First-principles data

LAK gives alpha-MnS (Fm-3m) (remark: in its own antiferromagnetic order) a magnetic moment of 0.00 μB/atom.
rVV10 predicts that rhombohedral Sn4As3 (R-3m) has a lattice parameter a of 4.197 Å and a cell length c of 37.338 Å. In the lab, it shows a = 4.09, c = 36.06 Å (laitakarite type).
PBEsol with ACBN0's U's gives Ca5(BO3)3F (Cm) (on the r2SCAN structure) a computed electronic band gap of 6.77 eV.
HSEsol predicts that type-I clathrate Ba4Cu3Ge20 has a volume per atom of 22.1 A^3/atom. Experiment gives Ba4Cu3Ge20 (Pm-3n) a volume of 22.53 Å³/atom (diffraction).
PBEsol gives europium iron garnet (Eu3Fe5O12) a μ_spin(Eu) of 6.13 μ_B and a μ_spin(Fe) of 3.13 μ_B.
r2SCANh gives tetragonal RhGa3 (P42/mnm) a lattice parameter a of 6.470 Å and a cell length c of 6.536 Å. Experimentally, it has a = 6.481, c = 6.527 Å (powder XRD).
MACE-MPA-0 (a learned potential that was trained on PBE), at its own relaxed structure and not DFT's gives rock salt CeS a volume per atom of 23.1 A^3/atom. In the lab, it shows a volume of 24.11 Å³/atom (diffraction).
r2SCAN+D3 gives type-II clathrate Na3Si17 a lattice parameter a of 14.647 Å. Experiment gives it a = 14.717 Å (single crystal, X-ray diffraction from).
LAK predicts that corundum-type V2O3 (remark: in its own antiferromagnetic order) has a magnetic moment of 0.00 μB/atom.
LAK gives Ga4SnS7 (Pc) a heat of formation of -0.83 eV/atom.
r²SCAN predicts that B2 ScCu (Pm-3m) has a heat of formation of -0.27 eV/atom.
r2SCANh predicts that orthorhombic CaGa2O4 (Pna21) has a volume per atom of 12.9 A^3/atom. In experiments on it, the volume is 12.69 Å³/atom (diffraction).